Simulation summary

[r²SCAN] TlCu5Se3 [P1]: net spin moment = 0.00 μ_B/atom
[GGA-PBEsol] TbNiHg [Cmcm] (remark: 4f moments left out): net spin moment = 0.00 μ_B/atom
[DFT-LDA] CaAl2O4 [P21/m], compare: structure: V_0 (LDA) = 10.42 Å³/atom, energy of formation ΔE_f (DFT-LDA) = -3.422 eV/atom [experiment: CaAl2O4 (P21/c): volume 12.76 Å³/atom (diffraction), formation enthalpy -2321.3 kJ/mol, or -3.4369 eV/atom (298 K)]
[r²SCAN] CuAl2-type Ta2Ni: weighted surface energy of the Wulff shape = 2.85 J/m², flatness of the crystal's equilibrium form = 1, elongation of the Wulff polyhedron = 1.01, equilibrium crystal shape (ECS) sphericity Ψ = 0.97, nanoparticle formation energy (size 5 nm) = 0.088 eV/atom
[GGA-PBE] Y2Os [I4/mcm]: ΔH_f = -0.21 eV/atom
[r²SCAN] ordered FeAs0.5P0.5 [P21/c]: net spin moment = 0.00 μ_B/atom
[VASP (PBE)] OV⁰ in 3C-SiC with cap Ge and side C+Sn at (−2, −2, +2)% strain: axial zero-field splitting = 1699 MHz, transverse ZFS E = 573 MHz, isotropic hyperfine coupling of ¹³C at C1 = 44.2 MHz, ¹³C anisotropic hyperfine parameter b (C1 site) = 29.4 MHz
[GGA-PBEsol] 9 µm thick 2H-BN layer with a doping concentration of 2 × 10¹⁵ cm⁻³: energy of formation from the binary constituents = 16.4 meV/atom
[VASP (PBE, half hole)] surface with F–Si(CH2)–O–Si–CH3 dimers at an applied strain of +1%: O 1s core-level shift = -0.87 eV, Si 2p XPS shift of the left-hand atom = 1.86 eV, right-atom Si 2p BE shift = 1.20 eV
[r²SCAN+rVV10] MgAl2Ge2Se6 [I-42m]: ΔH_f = -0.77 eV/atom
[r²SCAN+rVV10] ThSnI6 [P-31c]: ΔH_f = -1.07 eV/atom
[VASP (PBEsol, Makov-Payne)] C-doped Al30Ga18N48: energy depth of the (+/−) defect level = 0.213 eV, effective correlation energy U = -0.185 eV
[r²SCAN] Sm6Cu16Al7 [R3m]: V/N = 16.4 Å³/atom
[HSE] lanarkite-type Pb2MoO5: calculated lowest direct bandgap = 4.07 eV
[VASP (PBEsol with hybrid band edges)] 10^19.5 cm⁻³ Ag-doped CdTe from growth at 900 °C and anion share 1 (remark: in holes, at the solubility limit): base-10 logarithm of the doping limit per cm³ = 18.67
[vdW-DF-cx] CaPbGe2Cl14 [P-31c]: ΔH_f = -1.22 eV/atom